Calculated properties

With GFN1-xTB (tight binding), we obtain for paraguanajuatite (Bi₂Se₃) (+0.8% equibiaxial strain in (0001)) a volume of 26 Å³ per atom. Experimentally, unstrained Bi2Se3 (R-3m) has a volume of 28.38 Å³/atom (diffraction). Calculations on Cu₂MgHfO₄ (space group P3̄m1) with MACE-MPA-0 (machine-learned potential) yield a volume of 13 Å³ per atom. With GFN1-xTB (tight binding), we obtain for Sn2Si3Ge5 (space group R3m) (-1.5% biaxial strain in the (11-20) plane) a volume of 25 Å³ per atom. Calculations on InGa₂N₃ (space group P6₃mc) with PET-OMat-S (machine-learned potential) yield a volume of 13 Å³ per atom. With r2SCAN meta-GGA, we obtain for beta-Fe2PO5 (space group I41/amd) (+1% uniaxial strain along [110]) a volume of 11 Å³ per atom. In experiments on unstrained Fe2PO5 (I41/amd), the volume is 11.08 Å³/atom (293 K, diffraction). Calculations on Pt₂Si (space group I4/mmm) (+0.5% equibiaxial strain in (001)) with DFT (PBE) yield a volume of 16 Å³ per atom. Experimentally, unstrained Pt2Si (I4/mmm) has a volume of 15.49 Å³/atom (diffraction). Calculations on ZrZn₃ (space group I4/mmm) with PET-MAD-S 1.6 (machine-learned potential) yield a volume of 16 Å³ per atom. Calculations on RuIr₃O₈ (space group R3̄) (+3% equibiaxial strain in (112̄0)) with MACE-MPA-0 (machine-learned potential) yield a volume of 10 Å³ per atom.